WC gives ordered PtPdGe0.5Si1.5 (space group No. 6) a volume of 15.3 Å^3/atom.
DFT (PBE) gives InLuN2 (space group No. 123) an elastic tensor component C44 of 118.3 GPa.
DFT (PBEsol) predicts that a sheet of SnSSe has an average nearest-neighbor distance ⟨d_NN⟩ of 2.661 Å, a vertical distance between the top and bottom atoms of 3.311 Å, a cell parameter a of 3.644 Å and an average of the 6 shortest interatomic distances from the Sn site of 2.678 Å.
DFT-LDA predicts that Te (space group No. 12) (remark: doubtful: it relaxed to a cell whose proportions differ from the given one's by over 8%) has a volume of 31.4 Å^3/atom. As measured, Te (P3121) has a volume of 33.99 Å³/atom (diffraction).
DFT (PBEsol) predicts that GaB2N2P (space group No. 156) (on the lattice of AlB2N2P) has a bulk modulus K of 236 GPa.
DFT (PBEsol) gives LaBiSc2O6 (space group P-3m1) (on the lattice of LaYSc2O6) an electron effective mass of 0.52 m_e.
DFT (PBEsol) gives Zn3STe2 (space group C222) (-2.4% biaxial strain in the (001) plane) a longest center-to-vertex distance in the Zn coordination polyhedron of 2.596 Å and an ε_zz (z normal to the (001) plane) of 2.715 %.
DFT (PBE) predicts that ZrBaSe3 (space group No. 194) (remark: doubtful: it includes the strain energy of another functional's geometry) has an E_form of -1.60 eV/atom.
GFN1-xTB (tight binding) predicts that SnSi5C6 (space group No. 156) (-4.5% uniaxial strain along [0001]) has a strain energy E_s of 30.73 meV atom⁻¹ and a stress along the uniaxial loading direction (positive for tension) of -19.05 GPa.
MACE-MPA-0 (machine-learned potential) predicts that NiPtCoFe (space group No. 47) has a volume of 12.6 Å^3/atom.
DFT (PBE) predicts that TiSiC2 (space group No. 156) has an E_form of -0.12 eV/atom.
DFT (PBE) predicts that In3As2Sb (space group No. 119) has a volume of 31.8 Å^3/atom.
MACE-MPA-0 (machine-learned potential) predicts that ZnBeSTe (space group No. 8) (-0.8% biaxial strain in the (001) plane) has a strain energy E_s of 0.778 meV atom⁻¹ and a half-trace of the in-plane stress tensor (compression negative) of -0.743 GPa.
DFT-LDA predicts that VTaO4 (space group No. 113) (spins alternating (100) planes) has a total magnetic moment per atom of 0.00 μ_B/atom.
r2SCAN meta-GGA predicts that Zn2Ca (space group No. 191) has an average DOS within approximately ±0.2 eV of the Fermi level of 0.624 states/eV per atom and a mean Fermi speed of 6.311 10⁵ m/s.
DFT (PBE) predicts that In3Ga2P4As (space group R3m) has a volume of 24.7 Å^3/atom.
PET-OMat-S (machine-learned potential) predicts that YNi2P2 (space group I4/mmm) has an E_form of -1.03 eV/atom.
DFT-LDA gives Al2NiTa (space group No. 119) (+2% uniaxial strain along [110]) (remark: doubtful) a stress along the uniaxial loading direction (positive for tension) of 4.714 GPa.
DFT (PBE) predicts that ordered Mg0.75Zn0.25O (space group No. 74) has an E − E(P4/mmm ordering) of -1.711 meV atom⁻¹.
WC predicts that ordered AlP0.8As0.2 (space group No. 44) (-3% uniaxial strain along [100]) has an electron effective mass of 0.32 m_e.
HSE06@PBE predicts that 2H-WTe2 (space group P63/mmc) (+2.4% biaxial strain in the (0001) plane) has a computed E_gap of 0.99 eV. In experiments on WTe2 (6-layer polytype, Pmn21), the band gap is 0.03 eV (film, doped, 2 layers, 10 K, ARPES).
AM05 predicts that Sr2HfSnO6 (space group C2/m) (-1% biaxial strain in the (001) plane) has a volume of 13.3 Å^3/atom.
LAK gives Sn3Ag12Sb (space group No. 25) (remark: doubtful: it includes the strain energy of another functional's geometry) an E_form of 0.12 eV/atom.
GFN1-xTB (tight binding) gives InN (+1.5% uniaxial strain along [0001]) a volume of 17.5 Å^3/atom. Measurements on unstrained InN (P63mc) find a volume of 15.39 Å³/atom (diffraction).